According to PBEsol, CsSr3Pd8Ge2As6 (P4/mmm, no. 123) has a magnetic moment per atom of 0.0 μB/atom.
At the r2SCAN level, U3Au3Sn4 (I-43d, no. 220) shows a magnetic moment per atom of 0.0 μB/atom.
According to r2SCANh, AgMg23Mo7ReN32 (P1) has a magnetic moment per atom of 0.0 μB/atom.
At the r2SCAN level, NaGdTiO4 (P-421m, no. 113) shows a magnetic moment per atom of 0.0 μB/atom.
At the HSE06 level, Mg6TiO8 (C2) shows a magnetic moment per atom of 0.0 μB/atom.
At the r2SCAN level, Sc2Hf2ZrSi3 (P4/mbm, no. 127) (remark: the magnetic order is undecided) shows a magnetic moment per atom of 0.3 μB/atom.
According to r2SCAN, ZnSiTeO6 (P312, no. 149) has a magnetic moment per atom of 0.0 μB/atom.
At the r2SCAN level, Gd16Si8O39 (P1, no. 1) (remark: the magnetic order is undecided) shows a magnetic moment per atom of 0.0 μB/atom.
At the r2SCAN+rVV10 level, chalcopyrite CdSiAs2 shows a magnetic moment per atom of 0.0 μB/atom.
According to r2SCAN, YInAs (P4/nmm) has a magnetic moment per atom of 0.0 μB/atom.
At the r2SCAN level, Al4RhF15 (R-3c, no. 167) shows a magnetic moment per atom of 0.0 μB/atom.
At the r2SCAN level, Si2As2H7 (P21/c, no. 14) shows a magnetic moment per atom of 0.0 μB/atom.
At the r2SCAN level, RbSr2La2BiCu3O10 (P-1, no. 2) shows a magnetic moment per atom of 0.0 μB/atom.
According to r2SCAN, HoSc7Se2 (Pma2) (remark: 4f moments left out; the magnetic order is undecided) has a magnetic moment per atom of 0.0 μB/atom.
According to r2SCAN+rVV10, Ta3W2Sn (P4/nmm) has a magnetic moment per atom of 0.0 μB/atom.
At the r2SCAN level, K2B4N5H (P21/c, no. 14) shows a magnetic moment per atom of 0.0 μB/atom.
At the HSE06 level, KScSe2 (C2/c, no. 15) shows a magnetic moment per atom of 0.0 μB/atom.
At the r2SCANh level, Bi3Ge5PoO15(BO3) (P1) shows a magnetic moment per atom of 0.0 μB/atom.
At the r2SCAN level, ScBO3 (Pnma, no. 62) shows a magnetic moment per atom of 0.0 μB/atom.
At the r2SCAN level, 4H-BaRuO3 (P63/mmc, no. 194) shows a magnetic moment per atom of 0.0 μB/atom. When BaRuO3 (3C cubic perovskite, Pm-3m) is measured, the saturation moment per atom is 0.16 μB.
At the r2SCAN level, Fe4Co3Ir (Im-3m) shows a magnetic moment per atom of 2.4 μB/atom.
At the r2SCANh level, K15AgN16O16F32 (Cm, no. 8) shows a magnetic moment per atom of 0.0 μB/atom.
At the r2SCAN level, Cs2MgBr2Cl2 (I4/mmm, no. 139) shows a magnetic moment per atom of 0.0 μB/atom.
According to r2SCAN, Ti9Au2C6Cl4 (P-31m, no. 162) has a magnetic moment per atom of 0.0 μB/atom.